[HSE06+D3] C₁₄H₁₈Ag₂Cl₄N₂ (C2/m), (001) plane strained biaxially by -1.5%: unit-cell edge length a = 17.48 Å, b lattice parameter = 6.700 Å, unit cell dimension c = 8.195 Å, ρ_calc = 2.101 g/cm³, mean distance to the closest neighbouring atom = 1.302 Å, d_min(N–first shell) = 1.345 Å
[GW (G0W0@r²SCAN)] delafossite ScCuO2 (R-3m), +4.5% biaxial strain in the (0001) plane, other dimensions held: calculated minimum direct band gap = 3.469 eV [experimental value: unstrained ScCuO2 (3-layer polytype, R-3m): optical gap 3.88 eV (powder, UV-vis absorption spectra)]
[DFT-PBEsol] C₄H₁₂Cl₂CoN₂₀ (P4nc) (remark: without LO-TO splitting): highest-frequency Γ mode without LO–TO splitting = 3439 1/cm
[DFT-r2SCAN] VNi₄Si₅ (P3m1): density of states N(E) averaged over approximately EF ± 0.2 eV = 0.421 states/eV per atom
[DFT-r2SCAN] Nb₅W (Cmmm): calculated bandgap = 0.00 eV
[DFT (LDA)] W₃Ir₂Ni (P4/mmm): density of states N(E) averaged over approximately EF ± 0.2 eV = 0.638 states/eV per atom
[DFT-r2SCAN] Li₂MnSnSe₄ (I4̄), (110) biaxial strain, ε∥ = +3%, ε⊥ = 0: net magnetic moment μ = 0.00 μB per atom
[DFT-r2SCAN] SrPtF6 (Fm-3m), +1.5% biaxial strain in the (001) plane (remark: doubtful): direction-averaged hole mass mh (harmonic mean) = 6.470 m_e
[DFT-r2SCAN] Ba₂GaO₄ (I4/mmm): E_form = -2.36 eV per atom
[rVV10] La₂CCl₂ (P3̄m1): direction-averaged hole mass mh (harmonic mean) = 2.075 m_e, G_VRH = 18.67 GPa, Hill Young's modulus EH = 47.93 GPa, elastic constant C11 = 91.92 GPa, elastic constant C12 = 37.54 GPa
[DFT-PBEsol] ordered PtS₀.₂₅Se₁.₅Te₀.₂₅ (P3m1): density of states N(E) averaged over approximately EF ± 0.4 eV = 0.294 states/eV per atom
[DFT-HSE06] Li2BaSiSe4 (I-42m): ρ_calc = 4.093 g/cm³, mean distance to the closest neighbouring atom = 2.494 Å, unit-cell edge length a = 6.922 Å, unit cell dimension c = 8.387 Å, avg. NN distance at the Li site (4 neighbors) = 2.636 Å [experimental value: density 4.16 g/cm³ (tetragonal, calculated from X-ray cell), a = 6.921, c = 8.253 Å (tetragonal)]